Within r2SCAN, thorium indium hydride (Th2InH4) (#140) is found to have a magnetic moment of 0.00 μB/atom.
Within r²SCAN+rVV10, double perovskite Cs2BiCuCl6 is found to have a crystallographic density Dx of 4.42 g/cm^3 and an E_coh per atom of 3.24 eV/atom.
zirconium lead carbide (Zr2Pb2C) (#164) was studied in r²SCAN+rVV10, from the optical spectrum, where its free-carrier plasma frequency ωp equals 4.51 eV.
calcium rhodium hydride (Ca2RhH6) (#164) was studied in r2SCAN, where its mean atomic volume equals 10.3 Å^3/atom.
Within r2SCAN, Ta2CuZn3 (R-3m) is found to have a mean atomic volume of 14.3 Å^3/atom.
calcium thorium niobium oxide (CaThNb2O8) (#5) was studied in an independent-particle absorption spectrum (r²SCAN, shifted to HSE06's gap), where its linear absorption coefficient at a wavelength of 589 nm equals 0.00 per μm, its optical birefringence at 589 nm equals 0.104 and its computed optical absorption edge minus bandgap equals 0.20 eV.
V3SbS6 (Cm) was studied in HSE06, where its computed band gap Eg equals 0.43 eV.
thallium aluminum oxide (TlAlO2) (#33) was studied in HSE06, where its computed band gap Eg equals 3.62 eV.
Na3H(OH)2 (C2) was studied in r2SCAN, where its mean atomic volume equals 10.8 Å^3/atom.
Within DD-r²SCANH with spin-orbit coupling, CsLiCl2 (P4/nmm) is found to have an Eg^dir − Eg (DD-r2SCANH) of 0.18 eV.
tantalum beryllium boride (TaBeB) (#47) was studied in r2SCAN, where its E_f equals -0.67 eV/atom.
Within r²SCAN+D4, Cl2 O5 Y4 (#166) is found to have an εs of 11.0.
As3 Cl2 Li1 O4 (#1) was studied in r²SCAN+rVV10, where its mean atomic volume equals 16.1 Å^3/atom.
ThPd2H (I4/mmm) was studied in r²SCAN+rVV10, where its magnetic moment equals 0.00 μB/atom.
Within r²SCAN+rVV10, AgWO3(OH)·H2O (P21) is found to have a crystallographic density Dx of 6.32 g/cm^3, an energy relative to competing phases of 36 meV per atom and an E_coh per atom of 4.70 eV/atom.
Within r²SCAN, from the Fermi surface, manganese gallium boride (Mn3GaB) (#221) is found to have a direction-averaged plasma frequency of 4.64 eV.
Mg3Se8 (R-3) was studied in r2SCAN, where its crystallographic density Dx equals 4.47 g/cm^3, its energy relative to competing phases equals 147 meV per atom, its E_coh per atom equals 2.97 eV/atom and its N(EF) equals 0.48 per eV per atom.
Sc3ZrIn2N2 (P3m1) was studied in r2SCAN, where its E_f equals -1.32 eV/atom.
Within GW (G0W0@r²SCAN), N2 S1 Y2 Zn1 (#160) is found to have a computed band gap Eg of 1.94 eV.
Within r²SCAN+rVV10, O3 P2 S2 (#199) is found to have a mean atomic volume of 18.0 Å^3/atom. When O3 P2 S2 (I-4c2) is measured, the volume is 19.88 Å³/atom (diffraction).
Within r²SCAN, from the optical spectrum, lithium magnesium nickel germanide (LiMgNiGe) (#216) is found to have a free-carrier plasma frequency ωp of 6.00 eV.
Within PBEsol, ThCr2Si2-type BaRh2As2 (#139) is found to have an Allen–Dynes logarithmic average frequency of 12.8 meV, a defect-free London length λL of 58 nm, a clean-limit coherence length of 641 nm, a superconducting gap variation over the Fermi surface of 113 % and a product λ⟨ω²⟩ of EPC constant and mean square phonon frequency of 122 meV².
Within a symmetry test for piezoelectricity, potassium holmium titanium oxide (KHoTi2O6) (#65) is found to have a magnitude of d33 along [001] of 0.0 pC/N, a highest piezoelectric coupling k² for thickness-longitudinal vibration of 0.0 %, a maximum longitudinal piezoelectric strain coefficient of 0.0 pC/N, a maximum longitudinal piezoelectric stress coefficient of 0.00 C/m2, a maximum effective transverse piezoelectric coefficient e31,f of 0.00 C/m2 and a g33,max of 0 mV m/N.
Within Boltzmann equation in r²SCAN, potassium lithium tungstate (#9) (temperature: 300) is found to have a mode-averaged phonon linewidth normalized by frequency at 300 K with the r2SCAN meta-GGA of 20.9 %.
Within r2SCAN, H1 Sb1 Sr1 (#11) is found to have an E_f of -0.68 eV/atom.
calcium beryllium nitride (Ca2BeN2) (#139) was studied in HSE06, where its computed Eg^dir equals 2.09 eV, its crystallographic density Dx equals 2.69 g/cm^3 and its energy relative to competing phases equals -21 meV per atom.
Ac1 Ge1 Na1 S4 (#4) was studied in r2SCAN, where its mean atomic volume equals 28.1 Å^3/atom.
Within r2SCAN, ordered LiBeSb0.5As0.5 (#115) is found to have a crystallographic density Dx of 4.15 g/cm^3, an energy relative to competing phases of 65 meV per atom and an E_coh per atom of 3.09 eV/atom.
sodium silver telluride (NaAg6Te4) (#139) was studied in r²SCAN+rVV10, where its spectral bandwidth of optical hyperbolicity equals 0.00 eV, its CIELAB chroma equals 2, its CIELAB lightness equals 64, its a* (CIE 1976 L*a*b*) equals 0.00, its b* equals -1 and its minimum principal-axis plasma energy ħω_p,min equals 2.08 eV.
Within r2SCAN, yttrium aluminum germanide (YAlGe) (#63) is found to have a current spin polarization P (majority minus minority) of 0.0 %.
barium samarium nickel oxide (BaSmNi2O5) (#123) was studied in r2SCAN, where its crystallographic density Dx equals 7.13 g/cm^3, its energy relative to competing phases equals 5 meV per atom and its N(EF) equals 0.11 per eV per atom.
Within r2SCAN, Dy4Ge3S12 (R3c) (remark: 4f moments left out) is found to have a magnetic moment of 0.00 μB/atom.